Computed values

r²SCAN predicts that RbCd(NO$_{2}$)$_{3}$ in R3 has an electronic permittivity of 2.76, an ionic permittivity of 3.45, a refractive index of 1.66, a birefringence of 0.003, a reflectance below the gap of 0.062 and an electronic polarisability of 13.6 Å³ per formula unit. r²SCAN and r²SCAN+rVV10 predicts that rock-salt rubidium hydride has an electronic permittivity of 2.66, an ionic permittivity of 4.44, a refractive index of 1.63, a birefringence of 0.000, a reflectance below the gap of 0.058 and an electronic polarisability of 4.48 Å³ per formula unit. HSE06 predicts that β-manganese(II) pyrovanadate has an electronic permittivity of 4.94, a refractive index of 2.22, a birefringence of 0.061, a reflectance below the gap of 0.144 and an electronic polarisability of 18.9 Å³ per formula unit. r²SCAN gives yttrium titanium tantalum oxide in P$\bar{3}$1c (remark: has imaginary modes) an electronic permittivity of 4.63, a refractive index of 2.15, a birefringence of 0.273, a reflectance below the gap of 0.134, an electronic polarisability of 14.6 Å³ per formula unit and a highest polar longitudinal frequency of 742 cm-1. r²SCAN and r²SCAN+rVV10 gives Ga$_{2}$TeS$_{4}$ in I4/m an electronic permittivity of 7.27, an ionic permittivity of 9.37, a refractive index of 2.70, a birefringence of 0.429, a reflectance below the gap of 0.211 and an electronic polarisability of 26.0 Å³ per formula unit. HSE06 gives Y$_{4}$O$_{4}$S$_{3}$ in Amm2 an electronic permittivity of 5.17, a refractive index of 2.27, a birefringence of 0.480, a reflectance below the gap of 0.151 and an electronic polarisability of 25.8 Å³ per formula unit. HSE06 gives La2MgMoO6 in P21/c an electronic permittivity of 4.60, a refractive index of 2.14, a birefringence of 0.024, a reflectance below the gap of 0.132 and an electronic polarisability of 16.6 Å³ per formula unit. r²SCAN gives skutterudite cobalt triantimonide an electronic permittivity of 26.5, an ionic permittivity of 7.34, a refractive index of 5.15, a birefringence of 0.000, a reflectance below the gap of 0.455 and an electronic polarisability of 19.8 Å³ per formula unit. Experiment gives CoSb3 (Im-3) an electronic permittivity of 25.6 (far-infrared reflectivity).